Computed values

| Crystal | Space group | Case | Functional | Remark | Result | expt. |
|---|---|---|---|---|---|---|
| B4 W1 | P63/mmc | - | revPBE+D3 | - | C33 1032 GPa; C44 180 GPa; C66 230 GPa | - |
| cubic Sc2O3 | Ia-3 | - | PET-MAD, Reuss's bound at 300 K, on a structure that the potential relaxed and DFT didn't | - | bulk modulus B 164 GPa | bulk modulus 189 GPa (powder, equation of state) |
| LiCrGe2O6 pyroxene | - | - | LDA | - | V/N 10 Å^3/atom | volume 10.79 Å³/atom (295 K, diffraction) |
| zircon-type YAsO4 | I41/amd | - | rev-vdW-DF2 | - | V/N 13 Å^3/atom | volume 12.40 Å³/atom (diffraction) |
| beta-Cs2SO4 | - | - | r²SCAN+rVV10 | - | cohesive energy 4.40 eV atom⁻¹ | - |
| Hf2SnC MAX phase | - | - | r2SCAN | - | ΔH_f -0.8 eV atom⁻¹ | - |
| NaCl-type SrS | - | geometry: r2SCAN-rVV10 | DD-RSH-CAM with spin-orbit coupling | - | theoretical band gap 4.2 eV | band gap 4.1 eV (298 K) |
| S3 Sn1 Tl2 | C2/m | geometry: r2SCAN-rVV10 | G₀W₀@r²SCAN | - | theoretical band gap 1.9 eV | band gap 1.44 eV (monoclinic) |
| CaAl4O7 | C2/c | - | PBE0 | - | theoretical E_g (direct) 6.56 eV | - |
| dolomite (CaMg(CO3)2) | - | - | HSE06+D3 | - | a-axis length 4.785 Å; lattice constant c 15.855 Å | a = 4.807, c = 16.003 Å (dolomite, natural crystal, Mg site 1% Ca) |
| Ni3(BO3)2 kotoite | - | after r2SCAN+U structural relaxation | HSE06 | on the structure from r²SCAN+U | high-frequency dielectric constant 3.61 | - |
| tetragonal LaOCl | P4/nmm | - | r²SCANh | - | ΔH_f -3.5 eV atom⁻¹ | formation enthalpy -3.502 eV/atom (powder, average of published experimental values) |
| Br2 Fe1 | P-3m1 | - | PBE+D3 | D3 may have made this false; in its own antiferromagnetic order | total magnetic moment per atom 0.0 μ_B/atom | saturation moment per atom 1.416 μB (in a saturating field, 4.2 K, magnetization above the metamagnetic transition at 3.15 T) |
| zinc-blende AlP | - | - | r2SCAN | - | isotropic modulus of rigidity 51.8 GPa; isotropic Poisson ratio ν 0.259; C12 66.8 GPa; C13 66.8 GPa; C44 66.9 GPa; C66 66.9 GPa | - |
| Lu1 Si1 | Cmcm | - | AM05 | - | ΔH_f -0.9 eV atom⁻¹ | - |
| As2 Zn3 | P42/nmc | - | PBEsol | - | V/N 20 Å^3/atom | volume 20.33 Å³/atom (diffraction) |
| Fe1 Ga3 | P42/mnm | - | BEEF-vdW | - | v_L 5.13 km s⁻¹; shear wave velocity 3.05 km s⁻¹; Debye temp. 393 K | Debye temperature 382 K (single crystal, calorimetric, T^3 term of heat capacity below 3 K) |
| K2Cd(CN)4 | Fd-3m | - | PBE | - | theoretical E_g (direct) 6.10 eV | - |
| spinel FeCr2S4 | - | - | HSE06+D3 | D3 may have made this false | total magnetic moment per atom 0.3 μ_B/atom | net moment 0.269 μB/atom (at 4.2 K, by magnetometry, on a single crystal) |
| BiCu3O2(SeO3)2Cl francisite | - | - | HSE06+D3 | - | total magnetic moment per atom 0.2 μ_B/atom | - |
| Ba2 O18 Te3 V4 | C2/c | - | r²SCAN0 | - | theoretical band gap 5.3 eV | - |
| S4 Tl3 V1 | I-43m | - | HSE06+D3 | - | a-axis length 7.417 Å | a = 7.497 Å (cubic) |
| Yb | Fm-3m | - | HSEsol | - | a-axis length 5.443 Å | a = 5.46 Å (fcc, 298 K) |
| alpha-NaSbS2 | - | - | r²SCAN+rVV10, corrected for spin-orbit coupling | - | theoretical E_g (direct) 1.00 eV | NaSbS2 (alloy, Fm-3m): smallest direct gap 2.0 eV (film, optical absorption) |
| portlandite (Ca(OH)2) | - | - | HSE06 | - | a-axis length 3.599 Å; lattice constant c 4.988 Å | a = 3.593, c = 4.918 Å (hexagonal, powder, phase in biochar gasified at 600 C, XRD Rietveld refinement) |
| EuSe2 | I4/mcm | - | PBEsol | - | ΔH_f -1.4 eV atom⁻¹ | - |
| monoclinic CuO | - | - | PBEsol | - | total magnetic moment per atom 0.0 μ_B/atom | - |
| zircon-type ErVO4 | - | - | optB86b-vdW | - | C33 317 GPa; C44 47.6 GPa; C66 19.2 GPa | C33 313 GPa (Brillouin scattering), C44 50.1 GPa (Brillouin scattering), C66 17.7 GPa (Brillouin scattering) |
| P2 S6 Sn2 | Pc | - | HSE06+D3 | - | theoretical E_g (direct) 2.48 eV | - |
| HgIn2S4 thiospinel | - | - | PBE+D3 | - | a-axis length 10.920 Å | a = 10.83 Å (spinel) |
| C14 ZrAl2 | P63/mmc | - | rev-vdW-DF2 | - | ΔH_f -0.5 eV atom⁻¹ | formation enthalpy -147 kJ/mol (298.15 K, value recommended from a review of earlier thermodynamic measurements) |
| K2EuSiSe5 | P21/c | - | r²SCAN+D3 | - | V/N 28 Å^3/atom | volume 28.44 Å³/atom (171 K, diffraction) |